Computed values

According to LDA (VWN), CdThBr6 [C2/m] has a calculated smallest direct gap of 2.751 eV. At the DFT-PBEsol level, Na2Tl2Se5S [Cm] (remark: doubtful) shows a static dielectric constant of 26.8. At the DFT-PBEsol level, Ag3Sn [P63/mmc] shows a volume of 18.2 Å³ per atom. Experiment gives Ag3Sn (Pmmn) a volume of 18.49 Å³/atom (diffraction). At the DFT-PBEsol level, Al2Te3 (dialuminum tritelluride) [Cc] (P = 2 GPa) (remark: doubtful) shows a mean electronic relative permittivity of 9.426 and a long-wavelength refractive index (mean over directions) of 3.070. At the HSE06+D3(BJ) level, InGaSSe [R3m] shows a formation energy of -0.67 eV per atom. At the DFT (LDA) level, Ag3NbS2Te2 [C2] shows a calculated smallest direct gap of 0.449 eV. At the DFT-HSE06 level, Ti6Al3CN2 [C2/m] shows a volume of 13.2 Å³ per atom. At the BLYP level, Hf3TiP4 [P3m1] shows a density of states within about 0.2 eV of the Fermi level of 0.347 states/eV per atom. At the DFT-r2SCAN level, Au (gold) [Fm-3m] ((111) in-plane biaxial strain of -1.5%) (remark: doubtful: the k-mesh, or the interpolation on it, may be too coarse) shows a strain normal to the (111) plane of 2.419 %. At the optPBE-vdW level, MoAl2 [Pmmn] (in the TiAl2 lattice) shows a calculated band gap of 0.00 eV. In the lab, unstrained MoAl2 (phase not stated) shows a band gap of 0 eV (metallic, no gap). At the DFT-PBEsol level, ScAlGa [I4/mmm] shows a resistivity times mean free path, ρλ (in the basal plane) of 13.61 10⁻¹⁶ Ω m², a resistivity times mean free path, ρλ (along c) of 15.34 10⁻¹⁶ Ω m², a Poisson's ratio (Hill average) of 0.270, a longitudinal speed of sound in a polycrystal of 5.880 km/s, a transverse speed of sound in a polycrystal of 3.301 km/s and an elastic Debye temperature of 418.1 K. According to SevenNet-l3i5 (machine-learned potential), HfSi (hafnium monosilicide) [F-43m] has a formation energy of 0.64 eV per atom. Measurements on HfSi (Pnma) find a formation enthalpy of -142 kJ/mol (298 K).